Ti3InH (space group No. 221) / DFT (r2SCAN) / 450 nm reflectance: 47 % / 550 nm reflectance: 56 % / 633 nm reflectance: 56 % / 650 nm reflectance: 56 %
PdU2S4 (space group No. 43) / DFT (r2SCAN) / hull distance: 0.0 meV per atom / cohesion energy: 5.43 eV atom⁻¹ / ρ_calc: 7.82 g/cm3 / formation energy per atom including spin-orbit coupling: -1.591 eV atom⁻¹
Sn4AsSeS2 (space group P2/m) / r²SCAN+rVV10 / interband ε_2 at 3 eV: 20 / interband ε_2 at 5 eV: 5.1
Nb2VTe4Se2 (space group No. 156) / r²SCAN+rVV10 / magnetization M: 0.31 μB/atom
Mn3IBr7 (space group No. 8) / r²SCAN+U+rVV10 / N(E_F) with SOC: 0.54 per eV per atom
Hf2MoSi2 (space group No. 127) / DFT (r2SCAN) / N(E_F) with SOC: 0.26 per eV per atom
LaBiO2S (space group No. 11) / r²SCAN shifted to the HSE06 gap with spin–orbit coupling / direct absorption edge (α = 1 μm⁻¹): 3.32 eV / calculated offset of the absorption onset above the band gap: 0.29 eV / direct absorption edge (α = 10 μm⁻¹): 3.45 eV / absorption coefficient at 589 nm from direct transitions: 0.00 per μm / ideal solar cell efficiency η (thickness L = 0.5 μm, direct absorption): 1.9 %
Ba2Zn3 (space group No. 71) / DFT (r2SCAN) / C11: 71.2 GPa / C12: 22.9 GPa / C13: 8.8 GPa / C22: 31.0 GPa / C23: 18.8 GPa / C33: 51.7 GPa
Mn5As (space group No. 12) / DFT (r2SCAN) / volume: 14.3 A^3/atom
CsLu5Se8 (space group No. 12) / r²SCAN+rVV10 / n-type DOS effective mass: 0.68 m₀ / effective density of states at the conduction band edge at 300 K: 1.4e+19 per cm³ / energy offset of the second conduction band from the first: 0.46 eV / hole effective mass m_p*: 0.76 m₀ / m_dh*: 1.1 m₀ / effective DOS N_v (T = 300 K): 3.1e+19 per cm³
TlYCu2F8 (space group I422) / r²SCAN shifted to the HSE06 gap / direct absorption edge (α = 1 μm⁻¹): 3.87 eV / calculated offset of the absorption onset above the band gap: 0.00 eV / direct absorption edge (α = 10 μm⁻¹): 3.90 eV / absorption coefficient at 589 nm from direct transitions: 0.00 per μm / ideal solar cell efficiency η (thickness L = 0.5 μm, direct absorption): 0.1 %
CeHCl5 (space group No. 15) / r²SCAN+rVV10 shifted to the HSE06 gap / n(0): 1.90 / electronic dielectric constant: 3.62 / refractive index n (λ = 589 nm): 2.00 / Δn (long-wavelength limit): 0.230 / 589 nm birefringence: 0.271 / V_d: 10
alpha-PdCl2 / r²SCAN+rVV10 / volume: 22.4 A^3/atom [measured: volume 23.33 Å³/atom (diffraction)]
SrMnRuP2 (space group No. 119) / r²SCAN with spin–orbit coupling / MCA constant: 0.23 MJ/m³ / magnetocrystalline anisotropy (MCA): 0.13 meV per magnetic atom
Rb2SiCl5F (space group No. 107) / r²SCAN+rVV10 / E(VB) − E(VB−1): 0.08 eV
In2Ga3P3S3 (space group No. 25) / DFT (r2SCAN) / modulus of rigidity (G): 27.2 GPa / E: 69.2 GPa / ν: 0.27 / ρ_calc: 4.09 g/cm3 / modulus of hydrostatic compression: 50.8 GPa / elastic anisotropy index Aᵁ: 1.7